Simulation summary

crystal  space group  system  theory  remark  result  lab value
Sr2Ca2Bi2S  I4/mmm  under uniaxial strain of -4.5% in the [001] direction  HSE06 hybrid DFT  -  average volume per atom 32.9 Å^3/atom  -
Cu2HfS3  P2_1/m  -  DFT (PBEsol)  -  minimum optical phonon frequency ω_min at the Γ point (imaginary modes negative) 54.60 cm-1; isotropic average of the lattice thermal conductivity tensor at 300 K 1.566 W/m-K; orientation-averaged phonon thermal conductivity at 300 K for isotopically pure material 1.570 W/m-K  -
CuInCl4  I-4  -  PET-OMAD-S (machine-learned potential)  -  ΔHf -0.86 eV atom⁻¹  -
stannite Cu2ZnSiS4  -  -  HSE06 hybrid DFT  doubtful: the cell isn't fully relaxed  theoretical band-gap energy 2.58 eV  Cu2ZnSiS4 (orthorhombic, wurtzite-derived, Pmn21): band gap 2.94 eV
Ca2HfZrSb4  P2/m  -  HSEsol  without LO-TO splitting  top zone-centre optical mode 208 cm-1  -
MgZr2Zn  P4/mmm  -  r2SCAN meta-GGA  -  density 5.668 g cm⁻³; average nearest-neighbor distance 3.012 Å; a-axis lattice constant 4.404 Å; length of lattice vector c 4.111 Å; average of the 12 shortest interatomic distances from the Zn site 3.046 Å  -
Sc2MoAl2Ga  C2/m  -  optB86b-vdW  -  theoretical band-gap energy 0.00 eV  -
HfZrGe2O8  I-4m2  -  DFT-LDA  -  theoretical band-gap energy 4.31 eV  -
Al2B4N5Sb  R3  -  DFT-LDA  -  theoretical smallest direct gap 2.577 eV  -
BeH2  I-42d  -  B1WC  -  theoretical band-gap energy 5.21 eV  -
NbCoMo4  Cmm2  +2.4% biaxial strain in the (001) plane  HSE06 hybrid DFT  -  DOS within ~0.2 eV of EF 0.533 states/eV per atom; total energy per atom referenced to zero strain 22.01 meV atom⁻¹; mean biaxial stress (tension positive) 9.443 GPa  -
4H-SiC  -  biaxially strained by -1% in the (11-20) plane  r2SCAN meta-GGA  without LO-TO splitting  top zone-centre optical mode 949 cm-1  unstrained SiC (3C (zinc blende), F-43m): highest zone-centre phonon 797.5 cm⁻¹ (292 K, FTIR reflectance)
MgSnPAs  I212121  -  PET-OMAD-S (machine-learned potential)  -  bulk elastic modulus 53 GPa  -
Ge2SSe  R-3m  -  AM05  -  ΔHf -0.26 eV atom⁻¹  -
B1 AlAs  -  -  HSE06 hybrid DFT  -  DOS within ~0.4 eV of EF 0.300 states/eV per atom  -
Cu2STe  P-4m2  biaxially strained by +2.4% in the (100) plane  PBEsol+DMFT  -  max. long-lived d moment (PM state) 0.016 Bohr magnetons; largest instantaneous d-electron local moment 0.427 Bohr magnetons; QP mass enhancement 1.010  -
InGa2BAs4  R3m  biaxially strained by -0.8% in the (0001) plane  DFT (PBEsol)  -  DOS within ~0.2 eV of EF 0.037 states/eV per atom; total energy per atom referenced to zero strain 1.301 meV atom⁻¹; mean biaxial stress (tension positive) -1.218 GPa  -
La5AuS8  I-4  -  DFT (PBEsol)  -  harmonic mean of the directional hole effective masses 0.962 mₑ  -
LuSc2InN  P4/mmm  -  r2SCAN meta-GGA  -  c-axis resistivity–mean free path product 21.12 10⁻¹⁶ Ω m²  -
SrIrNiP2  I-4m2  -  MACE-MPA-0 (machine-learned potential)  -  average volume per atom 18.2 Å^3/atom  -
PtIrNi2Si2  P3m1  -  r2SCAN meta-GGA  -  ρ(300 K) 11.5 μΩ cm  -
CoPtW2P4  P-3m1  -  r2SCAN+rVV10  -  ΔHf -0.45 eV atom⁻¹  -
CuCrSe2  R3m  -  r2SCAN meta-GGA  -  ΔHf -0.58 eV atom⁻¹  -
SbPSSe2  Cm  -  MS1  doubtful: it includes the strain energy of another functional's geometry  ΔH_mix relative to P2SSe2 (C2/m) and Sb2SSe2 (C2/m) 46.62 meV atom⁻¹  -
Ra2MgCaSe4  P2/m  -  DFT (PBEsol)  -  low-frequency dielectric constant 17.6  -
Pt4Pd6LiCu  I4/mmm  -  SevenNet-0 (machine-learned potential)  -  G_VRH 53.74 GPa; VRH Young's modulus 146.4 GPa; maximum zone-centre phonon frequency ω_max of the modelled cell 366.8 cm-1; ΔH_mix relative to Pt2Pd3Cu (P4/mmm) and Pt2Pd3Li (P4/mmm) -0.291 meV atom⁻¹; Poisson's ratio from the Hill-averaged bulk and shear moduli 0.362; speed of sound (longitudinal, polycrystalline) 4.218 km/s  -
Cu2HgGeS2Te2  C2  -  r2SCAN meta-GGA  -  ΔHf -0.25 eV atom⁻¹  -
L12 MnPt3  Pm-3m  -  DFT (PBEsol)  -  magnetization M 1.05 Bohr magnetons per atom  saturation moment per atom 1.01 μB (Cu3Au type, 0 K, ordered state)
LiHfIrSn  F-43m  -  r2SCAN meta-GGA  -  ΔHf -0.84 eV atom⁻¹  -
Ti2Ru  I4/mmm  -  DFT (PBEsol)  -  ΔHf -0.52 eV atom⁻¹  -
LaGaO3  P6_3/mmc  -  HSE06 hybrid DFT  -  ΔHf -2.68 eV atom⁻¹  -
Mo2Cu3Ag3  Amm2  -  BLYP  doubtful: it includes the strain energy of another functional's geometry  ΔHf 0.61 eV atom⁻¹  -